Simulation summary

Within DD-PBE0+SOC, BaPbS2 in Pm (on the lattice of BaSnS2) is found to have a calculated direct band gap of 1.576 eV. Cd5SSe3Te in R3m was studied in PBE0+SOC, where its calculated direct band gap equals 1.121 eV. Within HSE06, ZnTe in P6422 (uniaxial [0001] strain of +0.75%) is found to have a calculated direct band gap of 1.336 eV, a ΔE vs. the undeformed cell of 0.324 meV/atom and a σ (uniaxial, tension positive) of 0.532 GPa. Measurements on unstrained ZnTe (F-43m) find a band gap of 2.26 eV. Ge2As2Te5 in P-3m1 (uniaxial [11-20] strain of -1.5%) was studied in HSE06, where its calculated direct band gap equals 0.585 eV. Within HSE06, AgHg2BSe4 in I-4 is found to have a calculated direct band gap of 0.657 eV and a hole effective mass (harmonic mean over directions) of 0.165 m_e. Zn6S5Te in Cm was studied in DD-RSH-CAM, where its calculated direct band gap equals 2.241 eV. OsSi4P4 in P1 was studied in LDA, where its calculated direct band gap equals 1.774 eV. Sr2IrH5 in I4mm was studied in HSE12s, where its calculated direct band gap equals 1.183 eV and its hole effective mass (harmonic mean over directions) equals 0.896 m_e. BaZrSe3 in Cmmm was studied in r2SCAN, where its calculated direct band gap equals 0.612 eV. Within DD-r2SCANH+SOC, wurtz-kesterite Ag2ZnSiS4 (biaxial ε∥ = +3%, (010) plane) is found to have a calculated direct band gap of 3.369 eV. In experiments on unstrained Ag2ZnSiS4 (monoclinic, Pc), the band gap is 3.28 eV (direct). AlBAs2 in R3m was studied in HSE06, where its calculated direct band gap equals 1.371 eV. Within HSE06, Na2BaS2 in I4/mmm is found to have a calculated direct band gap of 3.375 eV. Zn3CdAl2P2N8 in P1 was studied in HSE06, where its calculated direct band gap equals 3.591 eV. TlKF2 in R-3m was studied in HSE06, where its calculated direct band gap equals 4.761 eV. Within B3LYP, delafossite YCuO2 in R-3m (biaxial ε∥ = +1.6%, (0001) plane) is found to have a calculated direct band gap of 4.683 eV. Al5P3BiSb in R3m was studied in HSE06, where its calculated direct band gap equals 0.561 eV.